Zn3V2O8 (Cmce) / r²SCAN / calculated density 4.91 g/cm³ / decomposition energy ΔE_d (compound minus competing phases) 0 meV atom⁻¹ / cohesion energy 4.96 eV/atom [experimental value: density 5000 kg/m³]
BaAg2Te2 (Pnma), gap: G0W0 / MPB, on r2SCAN with the gap of G0W0 from r2SCAN / lower wavelength bound of a waveguide's anomalous-dispersion regime 949 nm
C14 ScFe₂ (P6₃/mmc, no. 194) / r²SCAN / maximum local moment m_max 2.49 μ_B / magnetization 0.91 T / magnitude of the spin polarization at the Fermi level 50 % / energy of the lowest non-ferromagnetic order relative to the ferromagnetic state 102 meV per magnetic atom [experimental value: net moment 0.967 μB/atom (at 4.2 K, by magnetometry)]
triclinic Ba₂Y₂Zn₈O₁₃ (P1, no. 1) / HSE06 / computed E_g 3.3 eV
layered perovskite strontium orthotitanate / HSE06 / computed E_g 3.5 eV [experimental value: band gap 3.52 eV (powder, 295 K, diffuse reflectance)]
NaLa2TaO6 (P21/c), (011) surface / r²SCAN / ionisation energy 4.4 eV
rhombohedral LiSn₃AsTe₅ (R3m, no. 160) / HSE06 / formation energy from the elements -0.3 eV/atom
monoclinic Li₃ErI₆ (C2, no. 5) / r2SCAN+rVV10 / calculated density 4.85 g/cm³ / decomposition energy ΔE_d (compound minus competing phases) 2 meV atom⁻¹
orthorhombic bismuth zinc oxyborate (Pba2, no. 32) / r²SCAN / formation energy from the elements -1.9 eV/atom
hexagonal Mn₃Ir (P6₃/mmc, no. 194), (0001) surface plane / r²SCAN / γ_surf 1.8 J m⁻²
hexagonal Ca₃SbN (P6₃/mmc, no. 194) / r2SCAN+rVV10 / magnetization M 0.0 μB per atom
monoclinic Nd₃Rh₇Sb₄ (C2/m, no. 12), (001) surface plane / r²SCAN / γ_surf 1.1 J m⁻²
hexagonal LaPt₅ (P6/mmm, no. 191) / r²SCAN / compression modulus 195 GPa
tetragonal Ba₂SrTi₂O₇ (I4/mmm, no. 139) / HSE06 (remark: without LO-TO splitting) / highest Γ-point phonon frequency 704 cm-1
tetragonal TmRuPO (P4/nmm, no. 129), (102) surface plane / r²SCAN / WF 4.2 eV
monoclinic NiTeO₄ (P2₁/c, no. 14) / r2SCAN+U / calculated density 6.29 g/cm³ / decomposition energy ΔE_d (compound minus competing phases) -55 meV atom⁻¹